Calculated properties

| crystal | symmetry | case | method | remark | mean atomic volume [Å^3/atom] | measured |
|---|---|---|---|---|---|---|
| orthorhombic TaRu | Cmmm, #65 | - | HSE06 | - | 15.6 | TaRu (P4/mmm): volume 15.37 Å³/atom (diffraction) |
| Zr3NbN4 | Pm-3m | - | GAM | - | 11.9 | - |
| tetragonal LuCuS2 | P-42_1m, #113 | - | PBEsol | - | 18.7 | LuCuS2 (Pnma): volume 20.06 Å³/atom (diffraction) |
| orthorhombic Cu2MgSiSe2Te2 | Fmm2, #42 | - | HSE06 | - | 25.0 | - |
| monoclinic TiNiSi | C2/m, #12 | - | PBEsol | - | 13.0 | TiNiSi (Pnma): volume 13.19 Å³/atom (diffraction) |
| tetragonal InAlP2 | I-42d, #122 | - | r²SCAN | - | 22.9 | - |
| vacancy-ordered double perovskite rubidium hexabromotellurate | Fm-3m, #225 | - | rSCAN | - | 35.4 | - |
| hexagonal TiPdPt | P6_3/mmc, #194 | - | LDA | - | 14.8 | - |
| rhombohedral perovskite potassium niobate | - | +0.8% biaxial strain in the (11-20) plane | AM05 | - | 13.0 | unstrained KNbO3 (P4mm): volume 12.98 Å³/atom (diffraction) |
| Sr4TeSe3 | R-3m | - | r²SCAN | - | 32.5 | - |
| cubic strontium chloride | - | -1.6% uniaxial strain along [110] | rVV10 | - | 28.3 | unstrained SrCl2 (Fm-3m): volume 28.23 Å³/atom (diffraction) |
| monoclinic LiAgLuBiTe4 | P2/m, #10 | - | PBEsol | - | 27.7 | - |
| MgRhNi2C | P4/mmm | - | r²SCAN | - | 11.6 | - |
| tetragonal BaAgAl3 | I4mm, #107 | - | PET-OMAD-S (machine-learned potential) | - | 22.7 | - |
| hexagonal WCo5 | P-62m, #189 | - | HISS | doubtful: the cell isn't fully relaxed | 13.1 | - |
| tetragonal V2RhGa | P4/mmm, #123 | - | PBEsol | - | 13.2 | - |